Computed values

| Compound | Symmetry | Case | Theory | Remark | Result | experiment |
|---|---|---|---|---|---|---|
| orthorhombic CsRbAgSb | Ama2, #40 | +3% biaxial strain in the (001) plane | evGW@r²SCAN | - | computed smallest direct gap 2.222 eV | - |
| tetragonal Ti4NiPd | P4/mmm, #123 | - | r²SCAN | - | volume 15.2 Å³ per atom | - |
| rhombohedral Mg3ZnSn2O8 | R-3m, #166 | - | DD-r²SCANH+SOC | - | computed band gap 4.36 eV | - |
| orthorhombic CdMgSeTe | I2_12_12_1, #24 | - | PBEsol+D3(BJ) | - | hole mass (harmonic mean over directions) 0.315 m_e | - |
| cubic Fr2MoCuI6 | Fm-3m, #225 | at 0.5 GPa | PBEsol+U | not the ground state | magnetic moment 0.30 μB per atom | - |
| monoclinic La4S2TeSeH4 | C2/m, #12 | +1.5% biaxial strain in the (010) plane, other dimensions held | r²SCAN | - | lowest optical phonon at the zone centre (negative if imaginary) 78.11 cm⁻¹; mean electronic relative permittivity 7.220; long-wavelength refractive index (mean over directions) 2.687 | - |
| tetragonal ZrAu | P4/nmm, #129 | - | MS2 | - | volume 19.5 Å³ per atom | - |
| monoclinic In6Se3S | Pm, #6 | - | r²SCAN | - | formation energy -0.49 eV per atom | - |
| Ag2ZnSiSe4 | Pc | - | HSE06 | - | computed band gap 2.07 eV | - |
| tetragonal LuSc3S4F4 | I4mm, #107 | +2.25% biaxial strain in the (110) plane | r²SCAN | doubtful | mean electronic relative permittivity 6.956; long-wavelength refractive index (mean over directions) 2.637 | - |
| hexagonal In2CN2O2 | P6_3/mmc, #194 | - | PBEsol | doubtful | hole mass (harmonic mean over directions) 1.343 m_e | - |
| tetragonal Ag2PtPd | P4/mmm, #123 | - | MS1 | - | volume 15.7 Å³ per atom | - |
| B33 NiTi | Cmcm, #63 | -0.5% biaxial strain in the (001) plane | TM | - | volume 13.4 Å³ per atom | unstrained NiTi (P21/m): volume = 13.69 Å³/atom (diffraction) |
| LiSr2O6I | R-3 | - | SevenNet-l3i5+D3(BJ) (machine-learned potential) | - | volume 12.5 Å³ per atom | - |
| Pt3Au2Cu | P-3m1 | - | r²SCAN | - | volume 15.4 Å³ per atom | - |
| triclinic LaSeO3F | P-1, #2 | -1.5% uniaxial strain along [001] | evGW0@r²SCAN | - | computed smallest direct gap 7.467 eV | - |
| rhombohedral InGa5B2Sb8 | R3m, #160 | -3% uniaxial strain along [11-20], other dimensions held | r²SCAN | - | mean distance to the nearest neighbour 2.501 Å; shortest distance from Ga to its first shell of neighbours 2.579 Å; longest distance from Ga to its first shell of neighbours 2.631 Å | - |
| tetragonal Cu4MnSe4 | I-42m, #121 | - | PBEsol | - | formation energy -0.20 eV per atom | - |
| rhombohedral Al2ZrN2 | R-3m, #166 | - | r²SCAN+D3(BJ) | - | density of states within about 0.2 eV of the Fermi level 0.215 states/eV per atom | - |
| monoclinic BiSAt | P2_1/m, #11 | +1.5% uniaxial strain along [100] | BEEF-vdW | - | energy relative to the unstrained cell 0.124 meV/atom; uniaxial stress, positive in tension 0.092 GPa | - |
| tetragonal TiNi6Cd | P4/mmm, #123 | - | PBEsol | - | elastic constant C13 156.2 GPa; elastic constant C33 263.5 GPa; elastic constant C44 112.2 GPa; largest spin moment on one atom 0.248 μB; Poisson's ratio (Hill average) 0.311; longitudinal speed of sound in a polycrystal 5.804 km/s | - |
| RbNaAg2Te2 | P-3m1 | - | HSE06 | - | lattice constant a 4.807 Å; lattice constant c 9.095 Å; density 5.286 g/cm³; mean distance to the nearest neighbour 3.032 Å | - |
| rhombohedral CaPbTe2 | R-3m, #166 | - | rMS-RPBEl | - | hole mass (harmonic mean over directions) 0.322 m_e | - |
| tetragonal LaRuZnB2 | I-4m2, #119 | - | vdW-DF | - | volume 15.8 Å³ per atom | - |
| orthorhombic BaCaIr2Ge6 | Amm2, #38 | at 3 GPa | PBEsol | - | density of states within about 0.2 eV of the Fermi level 0.363 states/eV per atom | - |
| cubic CsRbZnTe | F-43m, #216 | - | PBEsol+D3(BJ) | without LO-TO splitting | highest zone-center phonon 95 cm⁻¹ | - |
| tetragonal CaHgZn2Te4 | I-4, #82 | - | PET-OMat-S (machine-learned potential) | - | bulk modulus 34 GPa | - |
| YScAg2 | P4/mmm | - | r²SCAN | - | phonon-limited resistivity at 300 K 22.1 μΩ cm | - |
| orthorhombic Cu4AgIn | Cmmm, #65 | - | PBEsol | - | lowest optical phonon at the zone centre (negative if imaginary) -27.04 cm⁻¹ | - |
| tetragonal CaIrSn | P4/nmm, #129 | at 3 GPa | HSE06 | - | lowest optical phonon at the zone centre (negative if imaginary) 95.81 cm⁻¹ | - |
| Sc3AlN4 | Amm2 | - | HISS | - | computed band gap 4.11 eV | - |
| LaPd2Pt2Ag | Imm2 | - | HSE06 | - | formation energy -0.76 eV per atom | - |